- Al$_3$GaP$_2$N$_2$ (space group Cmc2$_1$): r2SCAN meta-GGA (remark: doubtful: it includes the strain energy of another functional's geometry) ΔE$_{mix}$ vs. P63mc Al$_3$GaN$_4$ and P63mc Al$_3$GaP$_4$ 193.9 meV/atom
- TiSi$_2$, thin (001)-oriented layer, about 7 Å thick: r2SCAN meta-GGA vacuum work function 4.49 eV
- IrCo$_2$Ga$_3$(1 1 0) (space group P4/mmm), 6.2 Å film: PET-OMat-S (machine-learned potential) surface energy σ 1.29 J/m²
- FeB$_4$ (space group Pnnm): DFT (PBEsol) unit cell dimension a 4.479 Å, cell parameter along the b axis 5.274 Å, c 2.992 Å; vs experiment: a = 4.579, b = 5.298, c = 2.999 Å (diffraction, on the paper's own axes)
- TiNiSn (space group I$\bar{4}$m2), gold substitutional on nickel (Au$_{\mathrm{Ni}}$), under +0.75% of biaxial strain in the (001) plane, 1 in 8: DFT (PBE) unit cell dimension a 4.238 Å, c 6.008 Å, doped-site bond distance d$_{avg}$, averaged over the 8 nearest neighbours 2.706 Å, change in average atomic volume 1.496 %
- SrFCl(11$\bar{2}$0) (space group P6$_3$/mmc), 8.2 Å film: PBE+D3 (remark: doubtful: it includes the strain energy of another functional's geometry) surface energy σ 0.61 J/m²
- RhCoAl$_2$(1 1 0) (space group P4/mmm), 8.3 Å film: WC net spin moment 0.08 μB per atom
- MnCdV2O7 (space group C2): AM05 (remark: not the ground state; doubtful) direction-averaged hole mass m$_h$ (harmonic mean) 1.267 mₑ